Calculated properties

Within DFT-HSE06, GaNbO4 (C2/m) (+1.5% uniaxial strain along [100]) is found to have a calculated direct band gap of 5.546 eV, a strain energy per atom of 1.420 meV/atom and a uniaxial tensile stress (negative in compression) of 2.462 GPa. Within DFT-HSE06, PbSn2S3 (P-3m1) (with the lattice vectors of PbSn2Se3) is found to have a calculated direct band gap of 0.521 eV. NaO2Cl (Cmcm) was studied in B1WC, where its calculated direct band gap equals 4.566 eV. Pb2La2ZnW2O12 (R-3) was studied in WC, where its calculated direct band gap equals 2.738 eV. Within DFT-HSE06, beta-CuCNS (R3m) (uniaxial strain ε = +1.6% along [11-20]) is found to have a calculated direct band gap of 3.639 eV, a directionally averaged hole effective mass (harmonic mean) of 0.700 m_0, a strain energy per atom of 0.326 meV/atom and a uniaxial tensile stress (negative in compression) of 0.312 GPa. Experiment gives CuCNS (rhombohedral beta-CuCNS, R3m) a smallest direct gap of 3.84 eV (film, UV-vis absorption). MgV2O2F8 (C2/m) (+2% (001) biaxial strain, out-of-plane dimension fixed) was studied in CAM-B3LYP, where its calculated direct band gap equals 8.867 eV. ordered Ca2Sn0.5Ge0.5Se3 (C2/m) was studied in DD-r²SCANH, where its calculated direct band gap equals 2.069 eV. Within BLYP, MgCdZn5O7 (R3m) (at 2.5 GPa) is found to have a calculated direct band gap of 0.691 eV. Within DFT (LDA), LaLuAl2O6 (P4/mmm) (at 12 GPa) is found to have a calculated direct band gap of 3.634 eV. Mg3Sn3Se2Te4 (C2/m) was studied in B3LYP, where its calculated direct band gap equals 1.301 eV. Within DFT-HSE06, ordered In0.2Al0.8As0.8Sb0.2 (R3m) is found to have a calculated direct band gap of 1.317 eV and a directionally averaged hole effective mass (harmonic mean) of 0.264 m_0. Within DFT-HSE06, sulvanite Cu3NbS4 is found to have a calculated direct band gap of 3.148 eV. Sr3SnTe4 (Pmm2) was studied in DFT (LDA), where its calculated direct band gap equals 0.980 eV. Sr2ZrPdO6 (Fm-3m) was studied in DFT (LDA), where its calculated direct band gap equals 1.483 eV. Within r²SCAN+D3(BJ), C10H8Cl2F2N2Pt (P-1) (at 0.5 GPa) is found to have a calculated direct band gap of 2.615 eV. Within DFT (LDA), Ag5PO4Se (P4/nmm) is found to have a calculated direct band gap of 0.585 eV.